Simulation summary

With r2SCAN, we obtain for CoIr4 [P63/mmc] a V/N of 13.7 Å³ per atom. Calculations on Y2SnSb [Cmcm] with r2SCAN yield a mean formation energy of a set of vacancies of 1.85 eV. With r2SCAN, we obtain for NiPd15BeBi7 [P1] a magnetization M of 0.00 μB/atom. With HSE06, we obtain for La3Cu3As4 [I-43d] a calculated electronic band gap of 0.90 eV. Calculations on Ra2ZnTeO6 [P63mc] with r2SCAN yield a r2SCAN electronic dielectric constant of 4.01. With HSE06, we obtain for (NO2)SbF6 [Cmmm] a calculated electronic band gap of 6.04 eV. Calculations on Ba2PbO4 [Pbam] with PBEsol yield a bulk modulus B of 90 GPa. Calculations on dilute-limit Cu incorporation in Hf2Ti4N5 [C2/m] with r2SCAN yield an enthalpy of solution of Cu of 2.43 eV, a copper solution energy E_sol at saturation of 2.52 eV, a volume change per Cu solute atom of 9.6 Å³ and a change in heat of solution ΔH_sol on going from the elemental reference to saturation of 0.09 eV. With r2SCAN, we obtain for a (0001)-oriented Ba2CaB2N4 surface [R-3m] (remark: may be polar) a surface energy γ of 0.98 J/m2. With r2SCAN, we obtain for the (10-12) surface of Ti3SnN2 [P63/mmc] an E_vac − E_F of 3.50 eV. With r2SCAN, we obtain for Co2AuGe4 [R-3m] a density ρ of 9.35 g/cm^3, an energy relative to the most stable decomposition products of 47 meV per atom, a cohesive energy (E_coh) of 4.07 eV atom⁻¹ and a density of states at the Fermi level of 0.42 per eV per atom. With r²SCAN+rVV10, we obtain for a (111)-oriented Pt2ZnAl surface [P4/mmm] an E_vac − E_F of 4.99 eV. With r2SCAN, we obtain for a (112)-oriented SmRh2Ge2 surface [P4/nmm] (remark: on (112), nearest to Ge and Rh) a r2SCAN dissociative adsorption energy of CO2 (adjacent fragments) of -0.93 eV. Calculations on SrRuO3 [R-3] with r2SCAN yield a calculated E_g^dir of 0.71 eV. With HSEsol, we obtain for Mg12Zn12In2Te13Se13 [R3] a calculated electronic band gap of 1.22 eV. Calculations on W4Si8N16F [P-6m2] with r2SCAN yield a ΔE_f of -1.12 eV atom⁻¹. Calculations on HgCdGeS4 [I-4] with HSE06+D3 yield a calculated electronic band gap of 2.47 eV. Calculations on AlHf3N2 [P63/mmc] with r2SCAN yield a V/N of 14.2 Å³ per atom. Experimentally, FeB (Pnma) has an ordered moment of 1.1 μB (for Fe, 4 K, magnetisation) and a saturation moment per atom of 0.56 μB (extrapolated to 0 K). With r2SCAN, we obtain for FeB [Cmcm] a maximum on-site magnetic moment of 1.99 Bohr magnetons, a magnetization of 1.39 T, an unsigned degree of spin polarisation at E_F of 48 % and an energy by which FM order is favored over the best competing order of 40 meV per magnetic atom. Calculations on AgV2F7 [P-1] with HSE06 yield a calculated E_g^dir of 2.48 eV. With r2SCAN, we obtain for ordered Ba0.5Ca0.5O [R-3m] a bulk modulus B of 90 GPa. With r²SCAN+rVV10, we obtain for YB3O6 [P-1] a bulk modulus B of 121 GPa. With r²SCAN+rVV10, we obtain for Ga2S3 [P63cm] a shear modulus μ of 14 GPa and an elastic modulus of 35 GPa. Calculations on RbGa4O(OH)3F8 [P1] with HSE06 yield a calculated electronic band gap of 4.83 eV.